- C4H5IN2O [P-1], -4.5% biaxial strain in the (010) plane: r2SCAN+D3(BJ)-ATM volume 11.3 Å³/atom; vs expt.: unstrained C4H5IN2O (P-1): volume 12.42 Å³/atom (296 K, diffraction)
- TiMn2S6 [C2/m]: r2SCAN+rVV10 largest spin moment on one atom 3.117 μB
- CaPt2AlSn [P4/nmm]: AM05 volume 19.9 Å³/atom
- LiLa2RuO6 [P21/c], -1.2% biaxial strain in the (001) plane: PBEsol+DMFT largest lasting moment of a d shell in the paramagnet 2.310 μB, largest instantaneous moment of a d shell 2.636 μB
- BaPtSi [P213]: LAK (remark: doubtful: it includes the strain energy of another functional's geometry) energy of formation -1.03 eV/atom
- CuBS2 [P21]: PBEsol mean electron mass 0.74 m_e
- Ba2Lu2O5 [Ima2], +1.5% biaxial strain in the (100) plane, other dimensions held: PBEsol mean electron mass 0.46 m_e
- InFeIr2 [Fm-3m]: PBEsol bulk modulus 226 GPa
- Cu3Mg [Pm-3m]: RPA@r2SCAN (remark: doubtful: it includes the strain energy of another functional's geometry) energy of formation -0.04 eV/atom
- SRO [Pnma]: r2SCAN density of states within about 0.4 eV of the Fermi level 0.284 states/eV per atom, spin polarisation near the Fermi level -89.39 %, largest spin moment on one atom 1.256 μB; vs expt.: ordered moment 1.4 μB (for Ru, neutron powder diffraction)
- In2AlP2As [P3m1], +1.6% biaxial strain in the (0001) plane, other dimensions held: GFN1-xTB (tight binding) energy relative to the unstrained cell 5.483 meV/atom, mean in-plane stress, positive in tension 2.137 GPa
- Pt2Cu3 [I4/mmm]: HSE06 calculated band gap 0.00 eV
- Ba2Zn2PBiO [Cm]: sX-LDA calculated smallest direct gap 0.446 eV
- NbNi3 [P63/mmc]: r2SCAN density of states within about 0.2 eV of the Fermi level 0.529 states/eV per atom, energy relative to the P21/m structure 14.09 meV/atom
- LiAg2InCl6 [R3]: PET-MAD-S 1.6 (machine-learned potential) shear modulus (Hill average) 10.25 GPa, Young's modulus (Hill average) 27.65 GPa, elastic constant C11 51.20 GPa, elastic constant C12 30.23 GPa, elastic constant C13 19.43 GPa, elastic constant C33 39.91 GPa
- Ta2W3Al2 [R-3m]: optB88-vdW (remark: doubtful: it includes the strain energy of another functional's geometry) energy of formation 0.01 eV/atom